Simulation summary

- CuBr (copper(I) bromide) (No. 186), on the lattice of CuCl: TPSS mean electron mass 0.17 m_e; vs measured: unstrained CuBr (zincblende, F-43m): electron mass = 0.2 m_e
- c-boron nitride, -3% biaxial strain in the (001) plane: HSE06@PBE calculated band gap 5.48 eV; vs measured: unstrained BN (zinc blende, F-43m): band gap = 6.36 eV (8 K, luminescence excitation spectroscopy)
- alpha-tantalum hemicarbide, at 6 GPa: rev-vdW-DF2 volume 13.4 Å³/atom; vs measured: Ta2C (P-3m1) at ambient pressure: volume = 13.77 Å³/atom (293 K, diffraction)
- CaGeO3 (calcium metagermanate) (No. 167): GGA-PBEsol shear modulus (Hill average) 33.74 GPa, Young's modulus (Hill average) 87.88 GPa, elastic constant C11 162.2 GPa, elastic constant C12 69.49 GPa, elastic constant C13 45.29 GPa; vs measured: CaGeO3 (Pnma): shear modulus = 109.5 GPa (ultrasonic interferometry with synchrotron X-rays)
- TiMo2Pt intermetallic (No. 131): GGA-PBEsol (remark: without LO-TO splitting) top optical phonon 346 cm-1
- Mo3Ni intermetallic (No. 221): GGA-PBEsol energy of formation 0.10 eV/atom
- ThCr2Si2-type Co2ScSi2: vdW-DF volume 14.3 Å³/atom
- wurtzite indium nitride (No. 186), +0.5% uniaxial strain along [0001]: GGA-PBEsol bulk modulus 134 GPa; vs measured: unstrained InN (wurtzite, P63mc): bulk modulus = 139 GPa (from measured elastic constants)
- body-centered cubic lithium, +1.6% biaxial strain in the (001) plane: rev-vdW-DF2 volume 20.3 Å³/atom; vs measured: unstrained Li (Im-3m): volume = 21.05 Å³/atom (20 K, diffraction)
- rock-salt barium oxide: GGA-PBEsol (remark: doubtful; without LO-TO splitting) top optical phonon 95 cm-1; vs measured: highest zone-centre phonon = 146 cm⁻¹ (infrared TO mode)
- thallium yttrium sulfide (TlYS2) (No. 166): HSE06@PBE calculated band gap 2.13 eV
- PtTe2 (P-3m1): revTPSS density of states within about 0.2 eV of the Fermi level 0.405 states/eV per atom, mean Fermi velocity 5.557 10⁵ m/s
- RhCuTi2 (P4/mmm), on the lattice of RhCuAl2: LDA density of states within about 0.2 eV of the Fermi level 1.090 states/eV per atom
- C2SiZr (No. 156), +2.4% uniaxial strain along [11-20]: HSE06@PBE calculated smallest direct gap 1.720 eV
- AlBPSb (No. 156), +2.4% uniaxial strain along [0001]: GGA-PBEsol volume 19.6 Å³/atom
- hcp zinc (No. 194), +3% biaxial strain in the (11-20) plane: r²SCAN volume 15.3 Å³/atom; vs measured: unstrained Zn (P63/mmc): volume = 15.21 Å³/atom (diffraction)
- TiMo3 intermetallic (No. 65): PET-OMat-S (machine-learned potential) shear modulus (Hill average) 73.05 GPa, Young's modulus (Hill average) 195.8 GPa, Poisson's ratio (Hill average) 0.341, longitudinal speed of sound in a polycrystal 5.866 km/s, transverse speed of sound in a polycrystal 2.884 km/s, elastic Debye temperature 383.7 K
- Pd (Fm-3m), at 8 GPa: MEAM (force field) volume 14.2 Å³/atom; vs measured: Pd (Fm-3m) at ambient pressure: volume = 14.75 Å³/atom (diffraction)
- Al2AsGaSb2 (No. 8): r²SCAN mean electron mass 0.20 m_e
- ZnTe (zinc telluride) (No. 216), -0.5% biaxial strain in the (111) plane: GGA-PBEsol lattice constant a 6.052 Å, density 5.783 g/cm³, mean distance to the nearest neighbour 2.619 Å, shortest distance from Zn to its first shell of neighbours 2.619 Å, longest distance from Zn to its first shell of neighbours 2.625 Å, strain normal to the (111) plane 0.385 %; vs measured: unstrained ZnTe (F-43m): density = 5.51 g/cm³ (300 K); unstrained ZnTe (cubic, F-43m): a = 6.103 Å
- AlB2 (aluminum diboride) (No. 191): r²SCAN lattice constant a 2.995 Å, lattice constant c 3.263 Å, density 3.184 g/cm³, mean distance to the nearest neighbour 1.945 Å; vs measured: a = 3.006, c = 3.252 Å (AlB2 type, hP3), density = 3.19 g/cm³ (298 K)
- TiW2 intermetallic (No. 139): GGA-PBEsol volume 15.6 Å³/atom
- gallium aluminum nitride (GaAlN2) (No. 123), at 20 GPa: GW (G0W0@PBEsol) calculated band gap 2.99 eV
- TiH2 (titanium hydride) (No. 136): GGA-PBEsol density of states within about 0.2 eV of the Fermi level 0.311 states/eV per atom, energy relative to the fluorite structure 241.0 meV/atom
- cubic silver oxide (No. 224): GGA-PBEsol elastic constant C11 89.15 GPa, elastic constant C12 87.05 GPa, elastic constant C44 -2.19 GPa, highest zone-centre vibration of the computed cell 566.9 cm⁻¹
- strontium lithium phosphide (SrLiP) (No. 194): PET-OMAD-S (machine-learned potential) bulk modulus 45 GPa
- cubic rubidium selenide: GGA-PBEsol mean electron mass 0.31 m_e
- tantalum carbide (TaC2) (No. 191): SCAN density of states within about 0.2 eV of the Fermi level 0.428 states/eV per atom, mean Fermi velocity 7.945 10⁵ m/s
- zinc-blende gallium antimonide (No. 216), at 6 GPa: GGA-PBEsol shear modulus (Hill average) 33.47 GPa, Young's modulus (Hill average) 87.98 GPa, elastic constant C11 108.8 GPa, elastic constant C12 64.05 GPa, elastic constant C44 43.87 GPa; vs measured: GaSb (F-43m) at ambient pressure: shear modulus = 34.2 GPa (isotropic average of measured elastic constants), C11 = 88.5 GPa (single crystal, 298 K, adiabatic), C12 = 41.2 GPa (302 K, ultrasonic pulse-echo); GaSb (sphalerite, F-43m) at ambient pressure: Young's modulus = 76 GPa; GaSb (zinc blende, F-43m) at ambient pressure: C44 = 43.2 GPa (300 K)
- AsB2N (No. 115): LDA calculated band gap 0.00 eV
- CsCl-type ruthenium aluminide: LDA density of states within about 0.4 eV of the Fermi level 0.710 states/eV per atom, Drude plasma energy (mean over directions) 7.994 eV, resistivity times mean free path, ρλ (mean over directions) 5.468 10⁻¹⁶ Ω m²
- Hg4SeTe3 (P-4m2): GGA-PBEsol lowest optical phonon at the zone centre (negative if imaginary) 15.56 cm⁻¹